Simulation summary

TaIr5 (Cmmm), +0.75% biaxial strain in the (001) plane
functional: PBEsol
lowest Γ-point phonon frequency excluding acoustic modes (imaginary reported as negative): 115.0 cm^-1

CsKNaP (P-3m1)
functional: HSE06
a: 5.189 Å
unit-cell edge length c: 12.65 Å
crystallographic density Dx: 2.545 g/cc
mean NN distance: 3.257 Å

Mg2HgZnTe3Se (Pm)
functional: LDA
bulk modulus K: 46 GPa

Bi4O4TeS (Cmmm)
functional: PBEsol
theoretical bandgap energy: 0.22 eV

Hf2ZrTi3N6 (C2/m)
functional: PET-OMat-S (machine-learned potential)
Hill shear modulus: 143.8 GPa
Hill Young's modulus EH: 362.0 GPa
highest Gamma-point phonon wavenumber of the calculated cell: 550.1 cm^-1
ΔE_mix vs. R-3m HfTiN2 and R-3m ZrTiN2: -0.123 meV/atom
VRH Poisson's ratio: 0.259
longitudinal sound velocity vl (polycrystalline): 7.135 km/s

ZrTiS4 (Imma)
functional: PET-OMAD-S (machine-learned potential)
volume per atom: 20.5 Å3/atom

Sr2PtPd3 (R-3m)
functional: PBEsol
in-plane ρ0 × λ (⊥ c): 20.64 10⁻¹⁶ Ω m²
product of resistivity and electron mean free path along the c direction: 12.83 10⁻¹⁶ Ω m²
VRH Poisson's ratio: 0.323
longitudinal sound velocity vl (polycrystalline): 4.083 km/s
S-wave velocity of the polycrystalline material: 2.089 km/s
Debye temperature (elastic): 258.7 K

InSiS3 (P-31m)
functional: rVV10
remark: without LO-TO splitting
top zone-centre optical mode: 555 cm^-1

HfTaNbCu (F-43m), cell parameters taken from HfTaNbIr
functional: rSCAN
density of states N(E) averaged over approximately EF ± 0.2 eV: 0.783 states/eV per atom
average vF: 3.646 10⁵ m/s

Ti2S (P63/mmc)
functional: HISS
volume per atom: 15.5 Å3/atom
measured: Ti2S (Pnnm): volume = 14.72 Å³/atom (diffraction)

RbSiH2 (C2)
functional: r2SCAN
lowest Γ-point phonon frequency excluding acoustic modes (imaginary reported as negative): 56.66 cm^-1
mean high-frequency relative permittivity: 3.180
n∞ (orientational average): 1.783

CuNiSb2 (P-3m1)
functional: SevenNet-0 (machine-learned potential)
E_form: -0.16 eV per atom